First-principles data

## MgTiIrGa (F-43m)
HSE results
calculated VBM–CBM gap: 1.65 eV

## tetragonal MgSn2S2Se (I4/mmm, No. 139), on the lattice of MgPb2S2Se
MGGAC results
calculated VBM–CBM gap: 0.98 eV

## tetragonal Pd2CuAu (P4/mmm, No. 123)
r²SCAN results
calculated VBM–CBM gap: 0.00 eV

## cubic K2CdF6 (Fm-3m, No. 225)
rSCAN results
remark: doubtful: a missing or small moment may come from starting with too little spin, or none
calculated VBM–CBM gap: 0.00 eV

## cubic Cu3PSe4 (P-43m, No. 215), +1% biaxial strain in the (001) plane, other dimensions held
GGA-PBEsol results
calculated VBM–CBM gap: 0.00 eV
experimental value: unstrained Cu3PSe4 (Pmn21): band gap 1.35 eV (optical band gap)

## KSnP (R3m)
HSE results
calculated VBM–CBM gap: 1.49 eV

## MgS (P42/mnm), on the lattice of MgSe
GW (G0W0@r²SCAN) results
calculated VBM–CBM gap: 4.73 eV

## L12 Ni3Fe, +2.4% biaxial strain in the (001) plane, other dimensions held
HSE results
calculated VBM–CBM gap: 0.00 eV

## monoclinic Hf2ZrSe5S (Cm, No. 8)
evGW0@PBEsol results
calculated VBM–CBM gap: 1.24 eV

## Ti2CN4 (P-3m1), on the lattice of Hf2CN4
GW (G0W0@r²SCAN) results
calculated VBM–CBM gap: 1.75 eV

## tetragonal AuNi5Sn2 (I4/mmm, No. 139)
r²SCAN results
calculated VBM–CBM gap: 0.00 eV

## monoclinic Ca4SnPbTe6 (C2/m, No. 12)
HSE results
calculated VBM–CBM gap: 1.81 eV

## monoclinic Sc2GeTe4 (C2/m, No. 12)
HSE results
calculated VBM–CBM gap: 0.70 eV

## monoclinic ordered Al2Se1.5S1.5 (Cm, No. 8), +0.5% uniaxial strain along [001]
revPBE0 results
calculated VBM–CBM gap: 3.10 eV

## CsGaSe2-mC16, on the lattice of CsAlSe2
HSE results
calculated VBM–CBM gap: 3.54 eV

## orthorhombic VTaP2 (Imm2, No. 44), on the lattice of VMoP2
PBEsol+DMFT results
calculated VBM–CBM gap: 0.00 eV

## monoclinic CaAg2SiSTe3 (Cm, No. 8)
r²SCANh+SOC results
calculated VBM–CBM gap: 2.08 eV

## tetragonal CsRbS (P4_2/mmc, No. 131)
M08-SO results
calculated VBM–CBM gap: 3.61 eV

## cubic TaRhNi4 (F-43m, No. 216), +1.5% biaxial strain in the (001) plane
r²SCAN+rVV10 results
calculated VBM–CBM gap: 0.00 eV

## HfZrP2S2 (Imm2), on the lattice of HfZrAs2S2
r²SCAN+SOC results
calculated VBM–CBM gap: 0.00 eV

## Cu2MoBr6 (R-3)
optB86b-vdW results
calculated VBM–CBM gap: 0.00 eV

## tetragonal TiPt5P (P4/mmm, No. 123)
PBEsol+DMFT results
calculated VBM–CBM gap: 0.00 eV

## scheelite-type CaMoO4 (I41/a)
GW (G0W0@HSE06) results
calculated VBM–CBM gap: 5.87 eV
experimental value: band gap 4.76 eV (single crystal, optical absorption edge)

## monoclinic Li2HgSnTeSe3 (Cm, No. 8)
HSE results
calculated VBM–CBM gap: 1.45 eV